DFT results

- Mg5ZnO6 (C2/m), (100) facet, t_film = 6.4 Å: PBE electron affinity 2.2 eV
- BiSb3Se2Te4 (Cm), 2D sheet, layer count 1: PBEsol+D3(BJ) electron affinity 4.4 eV
- ordered Si0.5Ge0.5 (Amm2), (010) facet, hydrogen-terminated film, 9.9 Å thick: LDA electron affinity 3.7 eV
- InGaTe2 (P63mc), sheet, 1 layer: HSE06@PBE (remark: doubtful) electron affinity 3.6 eV
- WMoS3Se (Cm), sheet, 1 layer: HSE06@PBE (remark: doubtful) electron affinity 3.8 eV
- WTiO4 (Imm2), (100) facet, t_film = 6.0 Å: PBEsol electron affinity 4.0 eV
- Sn2ZnO3, neutral point defect Sn_Zn in a sheet, 36-site supercell: PBE (remark: doubtful) electron affinity 2.8 eV
- SnGe2STe2 (Cm), (010) facet, t_film = 8.4 Å: LDA electron affinity 4.2 eV
- Mg2SnBr6, 2D sheet: PBEsol+D3(BJ) electron affinity 3.6 eV
- chalcopyrite AGSe (I-42d), (110) facet, t_film = 4.2 Å: r2SCAN electron affinity 3.7 eV
- PbSnSSe (R3m), (11-20) facet, t_film = 8.5 Å: r2SCAN electron affinity 3.4 eV
- ordered Sc0.75In0.25N (I4/mmm), (100) facet, t_film = 6.8 Å: r2SCAN electron affinity 2.4 eV
- HfZr2Se6 (R-3), 2D sheet, layer count 1: PBE electron affinity 5.1 eV
- Cd2ZnSe3 (I-4m2), (100) surface, 4.3 Å film: PBE+D3(BJ) electron affinity 3.6 eV
- GeS (R3m), (11-20) surface, 3.8 Å film: PBEsol electron affinity 4.0 eV; vs experiment: GeS (Pnma): electron affinity 4.11 eV (photoemission ionisation energy minus band gap)
- NaBiTe2 (R3m), (11-20) facet, t_film = 5.2 Å: LDA electron affinity 4.5 eV
- hexagonal zinc(II) selenide, (10-10) facet, t_film = 10.3 Å: HSE06@PBE electron affinity 3.6 eV; vs experiment: ZnSe (F-43m): electron affinity 4.09 eV (approximate value)
- ordered Ga0.5Al0.5N (Pmc2_1), (010) facet, t_film = 10.9 Å: PBE0@PBE electron affinity 2.8 eV
- r-boron nitride, 2D sheet, 2-layer: HSE06 (remark: doubtful) electron affinity 0.8 eV; vs experiment: BN (cubic, F-43m): electron affinity -0.3 eV
- zinc-blende SnC (F-43m), (110) surface, 7.1 Å film, hydrogen-capped: PBE+D3 electron affinity 2.4 eV
- Zn3SSe2 (P6_3mc), (10-10) facet, t_film = 6.9 Å: PBE electron affinity 3.8 eV
- indium(III) phosphide, (110) slab, thickness ~8 Å, Y replacing the outermost In atoms: AM05 electron affinity 3.7 eV
- bismuth(III) telluride, point defect S_Te (6-fold site) in a sheet, 1-in-21 replacement: WC electron affinity 4.7 eV
- zinc metatitanate (Pna2_1), (010) facet, t_film = 7.6 Å: HSE06 electron affinity 3.6 eV